First-principles data

GGA-PBEsol run on Hf2TaTiN4 (space group Cmmm) finished: cell volume per atom = 10.7 A^3/atom
GGA-PBE run on Pb3Zr2O7 (space group No. 139) finished: cell volume per atom = 15.6 A^3/atom
SevenNet-0 (machine-learned potential) run on Fe6Co2PtNi3 (space group Pm), -1.2% biaxial strain in the (001) plane finished: cell volume per atom = 11.7 A^3/atom
PET-OMAD-S (machine-learned potential) run on FeB-type TiSi finished: cell volume per atom = 14.5 A^3/atom
WC run on ordered Sc0.8Al0.2N (space group No. 71), under biaxial strain of +4.5% in the (001) plane finished: cell volume per atom = 11.5 A^3/atom
MACE-MPA-0 (machine-learned potential) run on α-Al, under biaxial strain of +2% in the (001) plane finished: cell volume per atom = 16.7 A^3/atom; vs measured: unstrained Al (Fm-3m): volume = 16.41 Å³/atom (diffraction)
PBE+D3(BJ) run on Al2CO (space group No. 160) finished: cell volume per atom = 11.4 A^3/atom
PET-MAD-S 1.6 (machine-learned potential) run on TlNbCGe (space group R3m) finished: cell volume per atom = 21.1 A^3/atom
PET-OMat-S (machine-learned potential) run on ordered CGe0.5Si0.5 (space group No. 160) finished: cell volume per atom = 11.3 A^3/atom
PET-OMat-S (machine-learned potential) run on FeNiO3 (space group No. 148), under biaxial strain of +1% in the (10-10) plane finished: cell volume per atom = 10.3 A^3/atom
PET-OMat-S (machine-learned potential) run on ordered Ta0.5Nb0.5P (space group No. 1) finished: cell volume per atom = 16.0 A^3/atom
SevenNet-0 (machine-learned potential) run on NbSi7C8 (space group P3m1) finished: cell volume per atom = 10.9 A^3/atom
PBE+D3(BJ) run on ordered Mg0.5Zn0.5O (space group No. 115), under biaxial strain of -0.8% in the (110) plane finished: cell volume per atom = 11.9 A^3/atom
r²SCAN run on Sn3Si2GeO12 (space group No. 3), under an applied pressure of 2.5 GPa finished: cell volume per atom = 13.1 A^3/atom
GGA-PBEsol run on In4GaAs5 (space group R3m) finished: cell volume per atom = 27.1 A^3/atom
GGA-PBEsol run on HfPtSe2Te2 (space group No. 10) finished: cell volume per atom = 24.3 A^3/atom